compound, space group, method, remark, result, experimental value
SrCa(O2)2, I41/amd, DFT-HSE06, -, magnetic moment per atom 0.00 μ_B/atom, -
Ga2BrF, I-4m2, HSE06+D3, -, atomic volume 27.0 Å3/atom, -
Na₂ThTi₃O₉, "Pnma, orthorhombic", DFT-r2SCAN, without LO-TO splitting, top zone-centre optical mode 897 1/cm, -
defect chalcopyrite CdAl₂Se₄, "I4̄, tetragonal", DFT-HSE06, -, computed minimum direct energy gap 3.08 eV, "band gap 3.08 eV (13 K, optical energy gap)"
LiAlSeS, "Cc, monoclinic", DFT-HSE06, -, E_form -1.33 eV/atom, -
La2TaON3, I4mm, DFT-r2SCAN, -, decomposition energy (negative if stable) -24 meV per atom, -
BaCo₂O₄, "P2₁/m, monoclinic", r2SCAN+U, -, computed Eg 2.66 eV, -
RuB, P-6m2, DFT-r2SCAN, -, "minimum over directions of the r2SCAN phonon-limited resistivity ρ at 300 K 4.98 micro-ohm cm; ρ_max/ρ_min over crystal directions in r2SCAN 3.69; r2SCAN electron-phonon resistivity at 77 K in the Ziman approximation 0.42 micro-ohm cm; temperature coefficient of resistivity (TCR) due to electron-phonon scattering at 300 K 0.44 % per K; electron transport lifetime τtr at 300 K (Drude model, r2SCAN) 20.8 fs; r2SCAN plasma frequency 5.98 eV", -
AcGaO, "Cmcm, orthorhombic", "r2SCAN+rVV10, for the best-conducting or the mean polarisation", -, ħω_p of the lowest plasmon (most conductive polarisation or polarisation average) 1.40 eV, -
YRuH₃, "Cmcm, orthorhombic", DFT-PBEsol, -, ρ 6.58 g/cm3; DOS at the Fermi level 0.29 per eV per atom, -
Mg3(BO3)F3, P63/m, DFT-r2SCAN, -, ρ 3.02 g/cm3; decomposition energy (negative if stable) -21 meV per atom; crystal binding energy relative to isolated atoms 5.59 eV/atom, "density 2.98 g/cm³ (fluoborite, natural mineral)"
hexagonal antiperovskite Ba3SbN, P63/mmc, DD-r2SCANH with spin-orbit coupling, -, computed Eg 1.49 eV, -